Calculated properties

Crystal  Space group  Case  Theory  Remark  Result  measured
Sm6WO12  R-3  -  r²SCAN  -  volume 15 A^3/atom  -
HgSn$_3$SbAs  P2$_1$/m  -  r²SCAN+rVV10, harmonic  -  DFT (r2SCAN) frequency of the lowest-lying period-doubling lattice mode (imaginary taken as negative) 19 1/cm; maximum Γ-point phonon frequency ω$_{max}$ (r²SCAN, no non-analytic term correction) 144 1/cm; frequency of the lowest-lying optic mode at the Brillouin-zone centre (r²SCAN, imaginary taken as negative) 22 1/cm; centre of gravity of the r²SCAN vibrational density of states 86 1/cm; r2SCAN ZPE 16.0 meV/atom; ratio of upper to lower edge energy of the lowest-energy phonon gap with the r2SCAN meta-GGA (taken as 1 if gapless) 1  -
SiBr$_2$Cl  C2/m  -  HSE  -  heat of formation -1.0 eV atom⁻¹  -
HfBeBi  P4/nmm  (201) surface  r²SCAN+rVV10  perhaps lowered by a distortion  surface energy γ 0.3 J/m²  -
CuZn2AlS4  I-42m  -  strained cells' stresses (r²SCAN)  -  longitudinal (P-wave) modulus fed into AMSET 132 GPa  -
BaNi$_2$(AsO$_4$)$_2$  R$\bar{3}$  -  HSE06, on the structure from r²SCAN+U  -  ε$_{inf}$ 3.33  -
LaYBi  P4/nmm  -  r²SCAN  -  modulus of elasticity in shear 28 GPa; Young's modulus E 71 GPa  -
Ag$_3$SbSe$_2$S$_2$  C2  -  HSE  -  calculated E$_g$ 1.1 eV  -
calcium copper silicide CaCu$_2$Si$_2$  I4/mmm  -  GGA-PBEsol  -  volume 16 A^3/atom  volume = 16.32 Å³/atom (diffraction)
BiNbO4  Pnna  -  r²SCANh  without LO-TO splitting  ω$_{max}$(Γ) 902 1/cm  highest zone-centre phonon = 894 cm⁻¹ (powder, Raman scattering at room temperature)
MoTeSe  P63mc  -  G0W0 from r²SCAN  -  onset of fast impact ionization (II) by conduction electrons in one-shot GW 2.99 eV; calculated G0W0 quasiparticle gap used in the ionisation rate calculation 1.03 eV; G0W0 onset of fast hole-initiated impact ionisation 3.4 eV; one-shot GW lifetime of electrons 15 eV above the bottom of the conduction band 0.50 fs  -
Na$_2$Ge(OH)$_6$ (sodium hexahydroxogermanate)  P$\bar{3}$  -  r²SCAN  -  static k value 6  -
half-Heusler HfCoBi  -  -  r²SCAN+rVV10  -  calculated E$_g$ 1.1 eV  -
silver zinc indium sulfide AgZn$_2$InS$_4$  I$\bar{4}$2m  -  HSE06 with spin-orbit coupling where it matters, averaged at 300 K, over all directions  -  average hole effective mass (HSE06) 0.78 m_e  -
Na$_6$Tl$_3$In intermetallic  P2$_1$/m  -  r²SCAN  -  density 5.16 g/cm³; energy above the convex hull of competing phases 32 meV/atom; cohesive energy of the solid 1.65 eV atom⁻¹; density of states at the Fermi level 0.40 per eV per atom  -
AgGe4Te5  I4/mmm  -  r²SCAN+rVV10  -  heat of formation 0.0 eV atom⁻¹  -
Mg4CdTe5  I-4  -  HSEsol  -  volume 33 A^3/atom  -
Hg3SiS2F6  P-3m1  -  HSE  -  calculated E$_g$ 4.4 eV  -
yttrium beryllium oxide Y$_2$BeO$_4$  Pnma  -  r²SCAN  -  r2SCAN-BTE κ$_l$ ∥ a at room temperature 3.10 W/(m·K); BTE-calculated b-direction phonon thermal conductivity κ$_{ph}$ at room temperature in r2SCAN 5.42 W/(m·K); lattice thermal conductivity κ$_L$ in the c direction at room temperature from the phonon BTE with the r2SCAN functional 3.94 W/(m·K); Λ at κ$_{cum}$/κ$_L$ = 0.5 (r2SCAN phonon BTE, 300 K) 26.4 nm; average lattice thermal conductivity κ$_L$ at room temperature without isotope scattering (Boltzmann transport equation, r2SCAN) 4.16 W/(m·K); four-phonon scattering rate of heat-carrying phonons normalized to their total rate at room temperature (Boltzmann equation, r2SCAN functional) 14.5 %  -
apatite-type Sr$_5$(AsO$_4$)$_3$F  -  gap: G0W0  the Bethe-Salpeter equation (on r²SCAN's bands)  -  S$_1$ exciton binding energy (BSE) 1.114 eV; energy offset ΔE of the lowest optically bright exciton from the lowest singlet state 274 meV; E(first non-dark singlet) − E(S$_1$) 169 meV; total oscillator strength of the first bright excitonic transition 0.27 per nm³; oscillator strength of the first bright exciton along its strongest polarization direction 0.4 per nm³; singlet–triplet exchange splitting of the lowest exciton 350.9 meV  -
scandium tantalum nitride Sc$_3$TaN$_4$  R$\bar{3}$m  -  r²SCAN  -  magnetization M 0.0 μB/atom  -
pyrophanite (MnTiO3)  R-3  -  r²SCAN+U with the gap of HSE06, with independent particles  -  193 nm k value of the film 1.00; film refractive index at 193 nm 2.41  -
Sr$_3$Sc$_2$Ge$_3$O$_{12}$ garnet  -  (1 1 0) surface  r²SCAN  may be polar  surface energy γ 1.8 J/m²  -
Mo3Te4  R-3  -  r²SCAN+rVV10  -  calculated E$_g$ 0.0 eV  band gap = 0 eV (hR15, a metal, no gap)